formula	space group	case	theory	remark	result	expt.
fcc Ti	-	non-spin-polarized	r2SCAN meta-GGA	-	mass per unit volume 4.58 g/cm³; crystal binding energy relative to isolated atoms 4.60 eV atom⁻¹; DOS at the Fermi level 1.561 per eV per atom	Ti (P63/mmc): density 4.5 g/cm³ (wire); Ti (hcp, P63/mmc): cohesive energy 468.92 kJ/mol
Sn$_{2}$As$_{2}$Te$_{5}$ (0001)	P-3m1	-	r²SCAN+rVV10	-	electron affinity at the semilocal level 4.45 eV; depth of the valence band maximum below the vacuum level in semilocal DFT 4.60 eV	-
tetragonal zircon BiVO4	I41/amd	-	HSE06 hybrid DFT	-	computed bandgap energy 3.7 eV	-
BaSrMgWO$_{6}$	F-43m	-	r2SCAN meta-GGA	-	shear elastic modulus 87 GPa; modulus of elasticity 217 GPa	-
MnAl$_{2}$O$_{4}$ spinel (311)	-	on: cation	r²SCAN+U	with the H2O split	H$_{2}$O adsorption energy (ΔE$_{ads}$) at a cationic metal or metalloid center -2.99 eV; adsorption energy difference (H$_{2}$O minus NH$_{3}$) at a metal or metalloid cation site -0.85 eV	-
NaCaYCdF$_{8}$	I-4m2	-	r2SCAN meta-GGA	-	direction-averaged CLTE at 300 K (full QHA with r2SCAN) 22.9 ppm/K; r²SCAN fraction of the positive part of CTE(300 K) compensated by modes with γ$_{i}$ < 0 0.00 %	-
BiSnO$_{2}$Br	I4mm	scheme: MBD-FI, parts: layers	HSE06+TS (on r²SCAN+rVV10's structures)	-	interlayer binding energy at the HSE06+TS level 23.0 meV/Å^2	-
CsGaSe3	P21/c	-	DFT (PBEsol)	-	shear elastic modulus 6 GPa; modulus of elasticity 14 GPa	-
hexagonal FeInO$_{3}$	P6$_{3}$/mmc	-	r²SCAN+rVV10	-	bulk modulus K 191 GPa	-
manganese nickel arsenide (MnNiAs)	Pnma	-	r2SCAN meta-GGA	-	bulk modulus K 125 GPa	-
scheelite-type ErVO$_{4}$	-	-	r²SCAN+rVV10	-	bulk modulus K 171 GPa	bulk modulus 146 GPa (single crystal, single-crystal XRD in helium)
Pb$_{3}$(BO$_{3}$)$_{2}$	C2/m	-	QSGW with the vertex	-	E$_{g}$ (QSGW with vertex corrections) 5.25 eV; lowest direct QP bandgap (QSGW incl. vertex correction) 5.45 eV	-
MgSnAsP	Cc	-	r²SCAN+rVV10	-	magnetization M 0.0 μ_B/atom	-
Ag$_{4}$HgSi$_{2}$S$_{7}$	Cc	-	DD-RSH-CAM with spin-orbit coupling	-	computed bandgap energy 2.5 eV	-
titanium nitride (Ti$_{3}$N$_{2}$)	C2/m	-	r2SCAN meta-GGA	-	enthalpy of formation -1.6 eV atom⁻¹	-
MnIrAl2	P4/mmm	(110) surface	r2SCAN meta-GGA	-	E$_{surf}$ 1.9 J m-2	-
Ba$_{2}$InO$_{3}$Cl	P4/nmm	-	r2SCAN meta-GGA	-	atomic volume 19 Å³ per atom	-
gallium molybdenum oxide (Ga$_{2}$MoO$_{6}$)	P4$_{2}$/mnm	-	an optimally tuned hybrid with spin-orbit coupling	-	computed bandgap energy 2.2 eV	-
La3BiO7	Cmcm	-	r²SCAN+rVV10	-	shear elastic modulus 65 GPa; modulus of elasticity 169 GPa	-
As$_{16}$S$_{17}$	P1	-	r²SCAN+rVV10	-	computed E$_{g}$^dir 1.98 eV	-
ordered ZnSe$_{0.25}$S$_{0.75}$ (331)	P-43m	-	r²SCAN+rVV10	-	E$_{surf}$ 0.8 J m-2	-
Ir2MnGa	Fm-3m	(331) surface	r2SCAN meta-GGA	-	vacuum work function 4.9 eV	-
Lu$_{2}$CCl$_{2}$	R-3m	-	HSE06 hybrid DFT	-	computed bandgap energy 1.7 eV	-
intermetallic Sc$_{16}$HfCo$_{24}$Ir$_{7}$ (20-1)	C2/m	-	r2SCAN meta-GGA	-	E$_{surf}$ 1.9 J m-2	-